r²SCAN+D3(BJ) predicts that a sheet of Al2TeSe [R3m] (2 layers) has a calculated smallest direct gap of 2.325 eV. DFT (r2SCAN) predicts that neutral Ru on the Al site in B2 AlRu [Pm-3m, no. 221] (simulation box of 32 atoms) has an electronic DOS in a window of about ±0.4 eV centered on the Fermi energy of 0.765 states/eV per atom. r²SCAN+rVV10 predicts that a neutral interstitial Cu atom in tetragonal SnGeO2 [P4/nmm, no. 129] (32-site supercell, all Δμ = 0 relative to the elemental phases) has a defect formation enthalpy ΔHf of 2.7 eV. DFT-PBEsol predicts that the orthorhombic intermetallic Ti2CuAl (110) surface [Pmmm, no. 47] (9.3 Å thick film) has an E_vac − EF of 4.4 eV. DFT-PBE predicts that a (10-10)-oriented surface of trigonal Sc2InN3 (scandium indium nitride) [P-3m1, no. 164] (11.2 Å thick film) has a VBM depth below vacuum of 3.4 eV. r²SCAN+D3(BJ) predicts that rhombohedral AgP2BiSe6 [R-3, no. 148] has a calculated E_gap of 1.7 eV. Experimentally, AgP2BiSe6 (R-3) has a band gap of 1.6 eV (an indirect gap, at 20 K, by optical transmission, on a thin flake). MACE-MPA-0 (machine-learned potential) predicts that rhombohedral Nd2AlGaO6 (neodymium aluminum gallium oxide) [R-3, no. 148] has a volume of 11 Å^3/atom. DFT (LDA) predicts that a Ga dopant on a Sn site in cubic Sn3SiGe4 [P-43m, no. 215] (1/12 substitution) (remark: doubtful) has an electronic DOS in a window of about ±0.4 eV centered on the Fermi energy of 0.135 states/eV per atom. DFT-PBE gives the orthorhombic Al2Ga3P3As2 (100) surface [Imm2, no. 44] (5.9 Å thick film) an E_vac − E_CBM of 4.9 eV. LDA (VWN) predicts that an isolated sheet of rhombohedral ZrCl (zirconium chloride) [R-3m, no. 166] (1 ML) (remark: doubtful) has an electronic DOS in a window of about ±0.2 eV centered on the Fermi energy of 0.247 states/eV per atom. DFT-PBEsol predicts that a (100)-oriented surface of monoclinic ZrTa4C5 (zirconium tantalum carbide) [C2/m, no. 12] (18.3 Å thick film) has an E_vac − EF of 4.5 eV. In experiments on Ta0.8Zr0.2C (alloy), the work function is 4.01 eV (polycrystal, 1800 K, effective work function for A = 120 A/cm2/K2, vacuum hot-pressed, thermionic emission). PBE+D3(BJ) gives an isolated sheet of rhombohedral MoAsI [R3m, no. 160] (5 ML) (remark: doubtful) an E_vac − EF of 5.3 eV. PET-OMAD-S (machine-learned potential) gives monoclinic Cd4ZnHgTe6 (cadmium zinc mercury telluride) [Pm, no. 6] a bulk modulus B0 of 41 GPa. DFT-PBEsol predicts that ZrN [P63/mmc] has a volume of 12 Å^3/atom. When ZrN (Fm-3m) is measured, the volume is 11.99 Å³/atom (diffraction). DFT-PBEsol gives a Ga dopant on a Ge site in orthorhombic GeSiO4 [C222_1, no. 20] (1/4 substitution) an energy of substitution of 2.2 eV. DFT-PBE predicts that an Al dopant on a Si site (3-fold site) in orthorhombic SiSn [Ama2, no. 40] (1/16 substitution) (remark: doubtful: it includes the strain energy of another functional's geometry) has an energy of substitution of -0.4 eV.